Computed values

Calculations on tetragonal LiAg3 in I4/mmm, No. 139 with PBEsol yield a cell parameter a of 3.987 Å and a c-axis lattice parameter of 8.040 Å. With HSE06@PBE, we obtain for the (110) orthorhombic InAlGaAs3 surface in C2221, No. 20 (11.0 Å film) a calculated energy band gap of 0.72 eV. Calculations on trigonal Pt2Al3 in P-3m1, No. 164 with TPSS yield a DOS within ~0.4 eV of EF of 0.191 states/eV per atom. With r²SCAN, we obtain for rhombohedral nickel(II) sulfide a formation energy from the elements of -0.47 eV atom⁻¹. Experimentally, it has a formation enthalpy of -82 kJ/mol (millerite, 298.15 K). Calculations on the (110) gallium antimonide surface (6.6 Å film) with HSE06 yield an electron affinity of 4.25 eV. Measurements on the (110) surface of GaSb (F-43m) find an electron affinity of 4.06 eV (single crystal, (110) face, photoelectric threshold minus gap). With PBE, we obtain for In2AlAsSb2 in Cm a formation energy from the elements of -0.16 eV atom⁻¹. With PBEsol, we obtain for the (11-20) trigonal SnSi5 surface in P3m1, No. 156 (7.9 Å film, hydrogen-capped) a surface energy referenced to the bulk and molecular H2 of 0.112 J m⁻². Calculations on the (001) monoclinic zirconium dioxide surface in P21/c, No. 14 (10.4 Å film) with MACE-MPA-0 (machine-learned potential) yield a surface energy of 1.10 J m⁻². Measurements on ZrO2 (monoclinic, P21/c) find a mean surface energy of 3.4 J/m² (surface enthalpy, anhydrous surface, averaged over facets, calorimetry on nanoparticles). Calculations on monoclinic InGaAl2P3As in Cm, No. 8 with PBE yield a cell volume per atom of 22.8 Å³ per atom. Calculations on Sn4Bi2Se7 in C2/m with PBE yield a cell parameter a of 13.61 Å, a b of 6.007 Å, a c-axis lattice parameter of 9.541 Å and a lattice parameter β (conventional cell) of 99.21 degrees. Calculations on the (0001) hexagonal Mg3Au surface in P63/mmc, No. 194 (8.5 Å film) with revPBE+D3(BJ) (remark: doubtful: it includes the strain energy of another functional's geometry) yield a surface energy of 1.40 J m⁻². With RPBE, we obtain for monoclinic Al4C2SO in Pm, No. 6 (remark: doubtful: it includes the strain energy of another functional's geometry) a formation energy referenced to the R3m phases of Al2CO and Al2CS of 12.72 meV atom⁻¹. Calculations on the (11-20) delafossite PdCoO2 surface in R-3m, No. 166 (8.6 Å film) with LDA yield a calculated energy band gap of 0.00 eV. When bulk PdCoO2 (R-3m) is measured, the band gap is 0 eV (a metal, no gap). With r2SCAN+rVV10, we obtain for the (100) orthorhombic nickel germanide surface (5.3 Å film) a DOS within ~0.2 eV of EF of 0.582 states/eV per atom. Calculations on hexagonal Cu3Sn in P63/mmc, No. 194 with r²SCAN yield a cell parameter a of 5.529 Å and a c-axis lattice parameter of 4.257 Å. With PBE+D3(BJ), we obtain for P substituting for S (P_S) in trigonal Pt2SSe2Te in P3m1, No. 156 (1 in 4) a cell parameter a of 3.798 Å, a c-axis lattice parameter of 9.518 Å, a mean dopant–neighbour distance over the 3 closest atoms of 2.446 Å and a ΔV_atom/V_atom of -0.616 %. With PBEsol, we obtain for the (11-20) rhombohedral ordered Mg0.5Cd0.5Te surface in R3m, No. 160 (11.4 Å film) a surface energy of 0.32 J m⁻². Calculations on neutral interstitial N (N_i) in monoclinic Ir3SnO8 in P2/m, No. 10 (24-atom cell) with PBEsol yield a maximum host-atom displacement of 0.730 Å. Calculations on a (11-20)-oriented film of CaPbTe2 (about 9 Å thick ({110} on the underlying cubic axes), with S for the outermost Te) with LDA yield an electron affinity of 3.22 eV. With PBE, we obtain for the (100) surface of matlockite-type SrFBr in P4/nmm (8.3 Å film) an ionisation energy of 6.16 eV. Calculations on the (110) orthorhombic GaB2As3 surface in Cmc21, No. 36 (10.7 Å film) with PBEsol yield a calculated direct gap Eg,dir of 1.441 eV. Calculations on the (110) surface of MgHfN2 in I-42d (3.4 Å film) with PBE yield a mean NN distance of 1.961 Å, a slab thickness d between the centres of the outermost atoms of 1.866 Å and a closest atom–atom distance of 1.927 Å. Calculations on the (110) surface of L10 NiPt in P4/mmm (15.4 Å film) with PBE yield a DOS within ~0.2 eV of EF of 1.534 states/eV per atom, a spin polarization ratio near the Fermi energy of -54.46 % and a maximum local spin moment of 0.802 Bohr magnetons. With PBE0@PBE, we obtain for C substituting for N (next to 1 Nb and 1 Ta) in Ta3NbN4O4 in Cm (12.5% C) a calculated largest Eg near the Fermi energy of 1.747 eV, a calculated occupied-unoccupied gap of 1.309 eV, a total magnetic moment per cell of 1 Bohr magnetons and a maximum local spin moment of 0.165 Bohr magnetons. With PBEsol, we obtain for NaCl-type barium sulfide a Γ-point frequency of the computational cell's topmost phonon branch of 173.4 cm^-1. Calculations on the (001) tetragonal molybdenum dioxide surface (4.8 Å film) with PBE (remark: doubtful: a missing or small moment may come from starting with too little spin, or none) yield a surface energy of 1.35 J m⁻². Calculations on Ga substituting for Si (Ga_Si) (site 4 of 4) in trigonal ordered Sn0.5Si0.5C in P3m1, No. 156 (8.33% Ga) with PBE (remark: doubtful) yield a total magnetic moment per cell of 0.224 Bohr magnetons and a maximum local spin moment of 0.015 Bohr magnetons. Calculations on the (11-20) rhombohedral RuCuAl4 surface in R-3m, No. 166 (4.1 Å film) with PBEsol yield a DOS within ~0.2 eV of EF of 0.750 states/eV per atom. Calculations on the (100) orthorhombic silica surface in Pna21, No. 33 (10.2 Å film) with LDA (remark: doubtful: it includes the strain energy of another functional's geometry) yield a surface energy of 2.20 J m⁻². In experiments on SiO2 (phase not stated), the mean surface energy is 0.287 J/m² (surface free energy in vacuo). Calculations on tetragonal HfVZn6 in P4/mmm, No. 123 with PBE yield a cell volume per atom of 15.2 Å³ per atom. Calculations on a neutral O monovacancy (v_O) (4-fold site) in thortveitite-type manganese pyrovanadate (33-atom cell) with PBE+U yield a total magnetic moment per cell of 32 Bohr magnetons and a maximum local spin moment of 4.571 Bohr magnetons. With PBEsol, we obtain for the (010) surface of InSe in Pnnm (22.1 Å film) a mean NN distance of 2.679 Å, a slab thickness d between the centres of the outermost atoms of 19.38 Å and a closest atom–atom distance of 2.647 Å.